DFT results

crystal	space group	case	functional	remark	result	expt.
BiSbTe3	R3m, #160	under +3% shear between [11-20] and [1-100]	PBE+D3(BJ)	-	nearest-neighbor distance averaged over all atoms 3.048 Å; shortest Bi–neighbor distance in the first coordination shell 3.051 Å; maximum distance from Bi to its first-shell neighbors 3.249 Å	-
ScSnSe2I	I-4m2	+3% uniaxial strain along [001], other dimensions held	PBE	-	ΔE vs. the undeformed cell 6.211 meV per atom; uniaxial normal stress (compression negative) 1.932 GPa	-
Cr3GaO	Pm-3m	at 15 GPa	PBEsol	without LO-TO splitting	ω_max(Γ) 590 cm^-1	-
SnWO5	Pm, #6	-	GW (G₀W₀@PBE)	-	calculated smallest direct gap 2.478 eV	-
KCa4AsO3	P-6m2, #187	-1% (10-10) biaxial strain	PBE	-	volume 24 Å³/atom	-
copper diarsenate	C2, #5	+2% (100) biaxial strain	PBE	not the ground state	length of lattice vector a 7.592 Å; b 8.515 Å; cell length c 5.125 Å; density ρ 4.297 g/cm^3; nearest-neighbor distance averaged over all atoms 1.749 Å; shortest As–neighbor distance in the first coordination shell 1.685 Å	unstrained Cu2As2O7 (monoclinic): density = 4.67 g/cm³
ZrS2	-	sheet	PBE0@PBE	-	calculated smallest direct gap 3.548 eV	-
Pb2MnO4	Fmmm, #69	-	PBEsol	-	E_f -1.4 eV atom⁻¹	-
β-elemental tin	I4_1/amd, #141	-2.4% axial strain in the [110] direction	PET-OMAD-S (machine-learned potential)	-	volume 27 Å³/atom	unstrained Sn (I41/amd): volume = 27.06 Å³/atom (298 K, diffraction)
CuBiS2	Amm2, #38	-	PBEsol	-	length of lattice vector a 3.568 Å; b 3.588 Å; cell length c 12.23 Å; density ρ 7.143 g/cm^3; nearest-neighbor distance averaged over all atoms 2.486 Å	CuBiS2 (emplectite, Pnma): density = 6.393 g/cm³ (single crystal, X-ray density, X-ray diffraction)
titanium monosilicide	Cmmm, #65	-	PET-OMAD-S (machine-learned potential)	without LO-TO splitting	ω_max(Γ) 368 cm^-1	-
SnGeSi2P4	I-4, #82	-	r2SCAN+rVV10	-	density of states within about 0.2 eV of the Fermi energy 0.316 states/eV per atom	-
trigonal tellurium	-	+1.2% (0001) biaxial strain	PBE+D3(BJ)	-	lowest ω_opt(Γ) (< 0 if imaginary) 83.23 cm^-1	-
SnSi2O6	C222, #21	-	PBE	-	calculated smallest direct gap 3.001 eV	-
polarite (BiPd)	-	-	PBE	-	density of states within about 0.4 eV of the Fermi energy 0.470 states/eV per atom	-
ReMo3S8	P-6m2, #187	-	rev-vdW-DF2	-	density of states within about 0.4 eV of the Fermi energy 0.268 states/eV per atom	-
Ge3S2Se	P-3m1, #164	-	PBE0@PBE	doubtful: the step to a band edge, which was taken from another method's bands, may not hold here	calculated band-gap energy 0.3 eV	-
lanthanum monoarsenide	Fm-3m, #225	fixed LaSb cell	PBE	-	compression modulus 30 GPa	-
WMo3Te8	Pmm2, #25	-1% axial strain in the [001] direction	rev-vdW-DF2	-	maximum distance from Mo to its first-shell neighbors 2.732 Å; average transverse strain 0.202 %	-
K2NiF4-type distrontium titanate	-	at 2 gigapascals	r2SCAN	-	change in cell volume -1.381 %	-
galena (PbS)	Fm-3m	-	PBE	-	volume 27 Å³/atom	volume = 26.15 Å³/atom (diffraction)
InGa2AsSb2	Cm, #8	-	PBEsol	-	length of lattice vector a 14.34 Å; b 4.315 Å; cell length c 12.18 Å; density ρ 5.579 g/cm^3; nearest-neighbor distance averaged over all atoms 2.564 Å; angle β between the conventional lattice vectors a and c 115.2 deg	-
HfTiS4	P-3m1, #164	under biaxial strain of +2% in the (0001) plane, other dimensions fixed	PBE+D3(BJ)	without LO-TO splitting	ω_max(Γ) 338 cm^-1	-
WGeO4	Pnna, #52	-0.5% (010) biaxial strain	r2SCAN	-	volume 13 Å³/atom	-